| Compound | Space group | System | Theory | Remark | ΔE_f [eV atom⁻¹] | measured |
|---|---|---|---|---|---|---|
| SrMnSi3O9 | P-6c2, No. 188 | - | PBE+U | - | -2.99 | - |
| SrMnSn2 | I4/mmm, No. 139 | - | r2SCAN meta-GGA | not the ground state | -0.34 | - |
| 24R-SiC | R3m | - | SevenNet-0 (machine-learned potential) | - | -0.28 | SiC (β, cubic, F-43m): formation enthalpy -65.3 kJ/mol (298 K) |
| Hg3ZnTe4 | P-4m2 | - | AM05 | - | -0.16 | - |
| B20 CoSi | P213 | - | DFT (PBE) | - | -0.58 | formation enthalpy -100 kJ/mol (298 K) |
| PbSi2C3 | P3m1, No. 156 | - | r2SCAN meta-GGA | - | 0.46 | - |
| Ga2B4N5As | Cm | - | PET-MAD-S 1.6 (machine-learned potential) | doubtful: it includes the strain energy of another functional's geometry | -0.69 | - |
| KScCo2O6 | P4/mmm, No. 123 | - | DFT (PBEsol) | - | -1.54 | - |
| ScZrPd4 | F-43m, No. 216 | - | DFT (PBEsol) | - | -0.60 | - |
| WReO6 | P4/mmm, No. 123 | - | SCAN | doubtful: it includes the strain energy of another functional's geometry | -1.93 | - |
| C11Si | Cm, No. 8 | - | r2SCAN meta-GGA | - | 0.30 | - |
| Cd2MgSe3 | I-4m2, No. 119 | - | DFT (PBE) | - | -0.84 | - |
| BaSrZr2O6 | P4/mmm, No. 123 | - | DFT (PBE) | - | -3.28 | - |
| CdSnO2 | P4mm, No. 99 | - | DFT (PBE) | doubtful: it includes the strain energy of another functional's geometry | -0.91 | - |
| monoclinic KO3Cl | P21/m, No. 11 | - | MACE-MPA-0 (machine-learned potential) | - | -0.93 | formation enthalpy -397.7 kJ/mol (298.15 K, National Bureau of Standards evaluation of thermochemical measurements) |
| In3PAsSb | Cm | - | PBE+D3(BJ) | - | -0.10 | - |
| Mg2CdZnSe4 | P4mm, No. 99 | - | r2SCAN meta-GGA | doubtful: it includes the strain energy of another functional's geometry | -1.00 | - |
| ordered Ga2Se1.5Te1.5 | - | free-standing 2D crystal | PET-OMAD-S (machine-learned potential) | - | -0.29 | - |
| Cr2NCl | P3m1, No. 156 | - | DFT (PBEsol) | doubtful | -0.43 | - |
| BeCl2 | Fm-3m, No. 225 | - | r2SCAN+D3(BJ) | - | -0.52 | BeCl2 (α): formation enthalpy -490.4 kJ/mol (298 K) |
| ZrTi5N6 | C2/m, No. 12 | - | PET-OMat-S (machine-learned potential) | - | -1.76 | - |
| ordered Hf0.8Ti0.2B | Immm, No. 71 | - | DFT-LDA | doubtful: it includes the strain energy of another functional's geometry | -0.37 | - |
| ScTaO4 | Cmc21, No. 36 | - | DFT (PBEsol) | - | -3.16 | - |
| Cd2AsBr | R3m, No. 160 | - | DFT-LDA | - | -0.33 | - |
| CsRbMnHgF6 | P42/mmc, No. 131 | - | DFT (PBEsol) | - | -2.29 | - |
| MoN | P63/mmc, No. 194 | - | DFT (PBEsol) | - | -0.64 | MoN (phase not stated): formation enthalpy -17 kcal/mol |
| VNbO4 | P21/c | - | DFT (PBE) | doubtful: it includes the strain energy of another functional's geometry | -2.53 | - |
| Ir3Al | Pm-3m, No. 221 | - | AM05 | - | -0.32 | - |
| RuCo5Cu | P-6m2, No. 187 | - | SevenNet-l3i5 (machine-learned potential) | - | 0.06 | - |
| ordered Mg0.6Zn0.4O | R-3m, No. 166 | - | DFT (PBE) | doubtful: it includes the strain energy of another functional's geometry | -2.33 | - |
| ordered In0.25Ga0.75Sb | Amm2, No. 38 | - | r2SCAN meta-GGA | - | -0.22 | - |
| Fe3CoNi8 | P2/m, No. 10 | - | MACE-MPA-0 (machine-learned potential) | - | -0.08 | - |